DFT results

1. monoclinic KFeAgF6 in C2, (100) facet, d_slab = 5.9 Å: r2SCAN conduction band minimum below the vacuum level 6.42 eV
2. monoclinic Ti3Nb2Ru5 in P2/m, (110) facet, d_slab = 5.6 Å: r2SCAN electronic density of states near the Fermi level (within about 0.2 eV) 0.776 states/eV per atom
3. orthorhombic YNiO3 perovskite, (001) facet, d_slab = 10.3 Å: r2SCAN mean nearest-neighbour (NN) spacing 1.967 angstrom, distance between the top and bottom atomic planes of the slab 9.410 angstrom, shortest interatomic distance d_min 1.848 angstrom
4. RbSnCl3 in R-3, Tl substituting for Sn, 25% Tl: r2SCAN computed largest eigenvalue gap in the neighborhood of the Fermi level 2.276 eV, computed ε(lowest unoccupied) − ε(highest occupied) 0.377 eV
5. orthorhombic Co2NiPt2 in Amm2: PET-OMat-S (machine-learned potential) formation energy from the elements -0.08 eV/atom
6. 1T-CaI2, 2D sheet, 2-layer slab: HSE06+D3 conduction band minimum below the vacuum level 2.42 eV
7. orthorhombic WVS3Se in Imm2, neutral Va_W, 24-site supercell, all Δμ = 0 relative to the elemental phases: r2SCAN (remark: doubtful: it includes the strain energy of another functional's geometry) energy of formation 6.06 eV
8. orthorhombic Ti2AgCuAl2 in Amm2, neutral Vac_Ag (12-fold site), 36-site supercell, all Δμ = 0 relative to the elemental phases: r²SCAN+D3(BJ) (remark: doubtful: it includes the strain energy of another functional's geometry) energy of formation 1.42 eV
9. rhombohedral TiTa2Nb3Ge3 in R3: PBEsol mass density 9.512 g/cc, mean nearest-neighbour (NN) spacing 2.608 angstrom, lattice parameter along the a axis 5.683 angstrom, lattice parameter c 16.97 angstrom, average distance from Nb to its 6 nearest neighbors 2.702 angstrom, average distance from Ta to its 6 nearest neighbors 2.706 angstrom
10. trigonal Sr2SH2 in P-3m1: WC isotropic shear modulus μ (Hill approximation) 29.65 GPa, VRH Young's modulus 73.23 GPa, elastic stiffness coefficient c11 81.71 GPa, elastic stiffness coefficient c12 24.06 GPa, elastic stiffness coefficient c13 29.70 GPa, elastic stiffness coefficient c33 84.31 GPa
11. monoclinic SrCaAg in C2/m, (110) facet, d_slab = 16.1 Å: HSE06 vacuum work function 2.55 eV
12. Hg2Zn3Se5 in Cm, Ga substituting for Zn (site 1 of 3), 1 in 9: BEEF-vdW (remark: doubtful) ΔE_sub 0.74 eV
13. orthorhombic Pt2Cu5Ge in Pbam, Pd_Pt, 1/8 substitution: PET-OMAD-S (machine-learned potential) ΔE_sub 0.08 eV
14. tetragonal BaIn2Ga2 in I4/mmm, (100) facet, d_slab = 7.1 Å: r2SCAN mean nearest-neighbour (NN) spacing 2.909 angstrom, distance between the top and bottom atomic planes of the slab 5.268 angstrom, shortest interatomic distance d_min 2.598 angstrom
15. tetragonal Cr2CoB2 in P4/mbm, (101) facet, d_slab = 6.5 Å: HISS computed bandgap 0.00 eV
16. tetragonal Sc4FeZn3 in P4/mmm, (110) facet, d_slab = 11.3 Å: r2SCAN computed bandgap 0.00 eV
17. Y5Ga4 in C2/m: PBEsol electronic density of states near the Fermi level (within about 0.4 eV) 0.827 states/eV per atom
18. monoclinic YSnF7 in P21, La_Y, 1/4 substitution: PET-OMat-S (machine-learned potential) ΔE_sub -0.03 eV
19. La5As4Sb in C2/m: PBEsol atomic volume 29.5 Å^3/atom
20. monoclinic Cu2HgSnSeS3 in Cm: SOGGA atomic volume 21.4 Å^3/atom
21. rhombohedral Rb4BeP2 in R-3m, (11-20) facet, d_slab = 14.4 Å: r2SCAN conduction band minimum below the vacuum level 1.70 eV
22. tetragonal Ta6CrRu in I4/mmm, Fe_Ru, 1/4 substitution: HSE12s electronic density of states near the Fermi level (within about 0.4 eV) 0.566 states/eV per atom
23. PtPdTe2Se2 in Pc: PBEsol atomic volume 21.5 Å^3/atom
24. monoclinic Fe2Hf3Si4 in C2/m: PBEsol θD from the mean sound velocity 449.0 K
25. orthorhombic Sr2SnO4 in Cmce, Si_Sn, 1/4 substitution: PBEsol computed largest eigenvalue gap in the neighborhood of the Fermi level 2.956 eV, computed ε(lowest unoccupied) − ε(highest occupied) 2.956 eV; vs measured: undoped Sr2SnO4 (Cmce): optical gap 4.6 eV (roughly, at an unstated temperature, by optical absorption)
26. hexagonal SiO2 in P6322, Re_Si, 1/12 substitution: LDA (remark: doubtful: it includes the strain energy of another functional's geometry) ΔE_sub 8.13 eV
27. orthorhombic TaRu in Cmmm, (100) facet, d_slab = 12.2 Å: PBEsol computed bandgap 0.00 eV
28. monoclinic GeSH2 in Cm: HSE06 computed largest eigenvalue gap in the neighborhood of the Fermi level 3.085 eV, computed ε(lowest unoccupied) − ε(highest occupied) 3.085 eV
29. orthorhombic Nb2Ni2GeSi in Pmc21: LDA (remark: doubtful: it includes the strain energy of another functional's geometry) formation energy from the elements -0.68 eV/atom
30. SiTe in Cmc21, sheet, 2 layers: HSE06+D3 ionization potential 4.88 eV
31. hexagonal TaAgS2 in P63/mmc, neutral Vac_Ta, supercell of 32 atoms: HSE06 computed ε(lowest unoccupied) − ε(highest occupied) 0.000 eV, largest local spin magnetic moment μ_spin 0.144 μ_B
32. trigonal Na3Bi in P-3c1, (10-11) facet, d_slab = 10.3 Å: HSE06 ionization potential 3.48 eV